DFT results

WPt₄Al₃ (space group P4/mmm, tetragonal) by r2SCAN-L → volume 14.8 Å³/atom
Mg₂Zn₃S₄Se (space group Imm2, orthorhombic) by DFT-PBEsol → volume 21.1 Å³/atom
Sr₂BiF₂ (space group I4/mmm, tetragonal) by DFT-r2SCAN → volume 23.8 Å³/atom
YIrAl₂ (space group Cmcm, orthorhombic) by HSE12s → volume 18.9 Å³/atom
BeCu2SiS4 (space group I-42m), +2% biaxial strain in the (100) plane by DFT-r2SCAN → volume 16.9 Å³/atom
ZnGa₄P₄S (space group R3m, rhombohedral), +1.5% isotropic strain within the (112̄0) plane by DFT-PBEsol → volume 20.4 Å³/atom
wurtzite magnesium telluride by DFT-PBEsol → volume 33.4 Å³/atom; vs experiment: volume = 32.42 Å³/atom (diffraction)
CaMgZn2Al2 (space group P-3m1) by GAM (remark: doubtful: it relaxed to a cell whose proportions differ from the given one's by over 8%) → volume 18.7 Å³/atom
Mg₂SiGeSe₆ (space group R3, rhombohedral) by rMS-RPBEl (remark: doubtful: the cell isn't fully relaxed) → volume 22.4 Å³/atom
MoRu₃Co₂ (space group P6̄m2, hexagonal) by rMS-RPBEl → volume 13.0 Å³/atom
Cu₂InGaSe₄ (space group I4̄2m, tetragonal) by HSEsol → volume 22.6 Å³/atom
TiMoReS6 (space group Cm), at 4.5 GPa by rVV10 → volume 17.2 Å³/atom
Zr4Ta4Al3Ga (space group Amm2) by HSE12+SOC → volume 19.3 Å³/atom
In₂GaP₂As (space group I4̄m2, tetragonal), +1.5% isotropic strain within the (001) plane by DFT-r2SCAN → volume 25.0 Å³/atom
TiOsTe (space group F4̄3m, cubic) by N12 → volume 18.6 Å³/atom
BaMgIn₃ (space group I4̄m2, tetragonal), +1% isotropic strain within the (001) plane by M06-SX → volume 29.5 Å³/atom